crystal, symmetry, system, functional, theoretical smallest direct gap [eV], observed
Cd2SnO4, "Imma, no. 74", using the Zn2SnO4 cell parameters, HSE06@PBE, 2.422, -
zinc-blende GeC, F-43m, -, PBEsol, 3.136, -
W2ZrS3Se3, -, sheet, HSE03, 0.760, -
ordered Si0.5Ge0.5, "Cm, no. 8", -, GFN1-xTB (tight binding), 0.171, -
wurtzite GaN, "P6_3mc, no. 186", "(11-20) biaxial strain, ε = +1.5%", PBEsol, 1.637, "unstrained GaN (hexagonal, P63mc): band gap = 3.5 eV (0 K)"
AgAlW2O8, P2/c, -, HSE06@PBE, 4.241, -
B1 MgO, -, under 4.5 GPa pressure, PBE0@PBE, 7.591, "MgO (magnesia, Fm-3m) at ambient pressure: band gap = 7.8 eV"
PbSiC2, P3m1, -1% biaxial strain in the (0001) plane, GW (G₀W₀@PBEsol), 1.112, -
hexagonal MoTe2, -, "(0001) biaxial strain, ε = +4.5%", rev-vdW-DF2, 0.736, unstrained MoTe2 (P63/mmc): smallest direct gap = 1.06 eV (spectroscopic ellipsometry)
zinc-blende CdS, F-43m, +3% biaxial strain in the (001) plane, PBE0, 2.304, "unstrained CdS (sphalerite, F-43m): band gap = 2.42 eV (298 K)"
HfZr2SiO8, "I-4, no. 82", -, LDA, 4.130, -
KScHf2O6, "P4/mmm, no. 123", -, LDA, 2.080, -